formula  symmetry  case  experimental value  theory  remark  result
cubic antiperovskite Sr3SnO  -  -  -  PET-OMAD-S (machine-learned potential)  -  Poisson's ratio (Hill average) 0.200; longitudinal speed of sound in a polycrystal 4.375 km/s; transverse speed of sound in a polycrystal 2.678 km/s; elastic Debye temperature 295.7 K
B2 cobalt monoaluminide  Pm-3m, no. 221  -2% uniaxial strain along [001]  -  PBEsol  -  resistivity times mean free path, ρλ (along c) 18.70 10⁻¹⁶ Ω m²; energy relative to the unstrained cell 3.778 meV/atom; uniaxial stress, positive in tension -5.438 GPa
CSi3  P3m1, no. 156  -  -  PBEsol  -  density of states within about 0.2 eV of the Fermi level 0.271 states/eV per atom
magnesium monosulfide  P63mc, no. 186  -  -  PET-OMat-S+D3(BJ) (machine-learned potential)  -  mean lattice thermal conductivity at 300 K 21.52 W/(m K); lattice thermal conductivity across the c axis at 300 K 22.18 W/(m K); lattice thermal conductivity along the c axis at 300 K 20.21 W/(m K); mean lattice thermal conductivity at 300 K with a single isotope of each element 22.38 W/(m K)
Ti2CGe MAX phase  P63/mmc, no. 194  at 9 GPa  -  LDA  -  volume 12 Å³/atom
copper  -  -  a = 3.61 Å (cubic), density 8900 kg/m³ (300 K)  PBEsol  -  lattice constant a 3.569 Å; density 9.283 g/cm³; mean distance to the nearest neighbour 2.524 Å; mean distance from Cu to its 12 nearest neighbours 2.524 Å
NaCl-type barium monoselenide  -  +2% biaxial strain in the (001) plane  -  PBEsol  -  shear modulus (Hill average) 21.42 GPa; Young's modulus (Hill average) 53.23 GPa; energy relative to the unstrained cell 7.945 meV/atom; mean in-plane stress, positive in tension 1.797 GPa; Poisson's ratio (Hill average) 0.242
D022 TiAl3  I4/mmm  -  -  LDA  -  lowest optical phonon at the zone centre (negative if imaginary) 202.8 cm⁻¹
Ti2HfCN2  P3m1, no. 156  -  -  PBEsol  -  resistivity at 300 K 21 μΩ cm
LiAlSi  F-43m, no. 216  +2% biaxial strain in the (110) plane, other dimensions held  -  LDA  without LO-TO splitting  highest zone-center phonon 371 cm-1
Ti2Ga  P63/mmc, no. 194  -  formation enthalpy -117 kJ/mol (powder, 298 K, direct synthesis calorimetry)  r2SCAN  -  formation energy -0.5 eV/atom
KO3Br  R3m, no. 160  +3.6% biaxial strain in the (0001) plane  -  PBEsol  -  lowest optical phonon at the zone centre (negative if imaginary) 81.24 cm⁻¹
NbMo3N4  P-6m2, no. 187  -  -  PBEsol  -  calculated band gap 0.0 eV
Li3La  Pm-3m, no. 221  -  -  PET-OMAD-S (machine-learned potential)  -  formation energy 0.3 eV/atom
fluorite-type LuH2  Fm-3m  -  band gap 0 eV (a metal, no gap)  PBE+D3(BJ)  -  calculated band gap 0.0 eV
Li2CuGe  F-43m, no. 216  -  -  PBEsol  -  density of states within about 0.2 eV of the Fermi level 0.257 states/eV per atom; mean Fermi velocity 9.414 10⁵ m/s; shear modulus (Hill average) 47.21 GPa; Young's modulus (Hill average) 115.0 GPa; elastic constant C11 99.71 GPa; elastic constant C12 51.91 GPa
HfNiSi  F-43m, no. 216  -  -  PBE  without LO-TO splitting  highest zone-center phonon 294 cm-1
KCuTe  P4/nmm  -  -  r2SCAN+D3(BJ)  -  electron effective mass 0.32 m_e
layered LiRhO2  -  -  -  PBEsol  -  elastic constant C33 163.8 GPa; elastic constant C44 35.35 GPa; Poisson's ratio (Hill average) 0.328; longitudinal speed of sound in a polycrystal 5.629 km/s; transverse speed of sound in a polycrystal 2.849 km/s; elastic Debye temperature 452.0 K
Y3Mg2Tl  P-3m1  -  -  PET-OMAD-S (machine-learned potential)  -  formation energy -0.2 eV/atom
GaAl2PSb2  Cm, no. 8  -  -  HSE06@PBE  -  calculated band gap 1.3 eV
NaTaN2  R-3m, no. 166  -2.4% biaxial strain in the (11-20) plane  -  HSE06@PBE  -  calculated band gap 2.2 eV
potassium hydride  Fm-3m, no. 225  -  -  r2SCAN+D4  -  calculated band gap 3.9 eV
SrCa2NSb  P4/mmm, no. 123  -  -  GW (G0W0@PBE)  -  calculated band gap 0.6 eV
AlB2-type HfB2  P6/mmm  at 2.5 GPa  HfB2 (P6/mmm) at ambient pressure: Poisson's ratio 0.12 (polycrystal), Debye temperature 550 K  PET-OMAD-S (machine-learned potential)  -  elastic constant C44 228.1 GPa; Poisson's ratio (Hill average) 0.149; longitudinal speed of sound in a polycrystal 6.695 km/s; transverse speed of sound in a polycrystal 4.299 km/s; elastic Debye temperature 660.3 K
zinc blende aluminum monophosphide  -  at 8 GPa  -  rSCAN  -  volume 19 Å³/atom
rhombohedral GeSe  R3m  -  GeSe (Pnma): thermal conductivity 1.57 W/(m K) (polycrystal, 94% dense, 300 K, laser flash), thermal conductivity 1.8 W/(m K) (polycrystal, 300 K)  PBEsol  -  lowest optical phonon at the zone centre (negative if imaginary) 75.01 cm⁻¹; mean lattice thermal conductivity at 300 K 3.967 W/(m K); lattice thermal conductivity across the c axis at 300 K 4.247 W/(m K); lattice thermal conductivity along the c axis at 300 K 3.407 W/(m K); mean lattice thermal conductivity at 300 K with a single isotope of each element 4.092 W/(m K)
zinc-blende BeSe  F-43m  -  -  r2SCAN  -  volume 17 Å³/atom
TiW3  P4/mmm, no. 123  -  -  LDA  -  density of states within about 0.2 eV of the Fermi level 0.651 states/eV per atom; mean Fermi velocity 6.322 10⁵ m/s
rock-salt TiN  Fm-3m  -  volume 9.49 Å³/atom (diffraction)  GFN1-xTB (tight binding)  -  volume 9 Å³/atom
zinc-blende CdS  F-43m  +3.6% uniaxial strain along [111], other dimensions held  unstrained CdS (sphalerite, F-43m): band gap 2.42 eV (298 K)  PBE+SOC  -  calculated smallest direct gap 0.972 eV
caesium silver bismuth bromide  Fm-3m, no. 225  at 1.5 GPa  -  vdW-DF2  -  volume 37 Å³/atom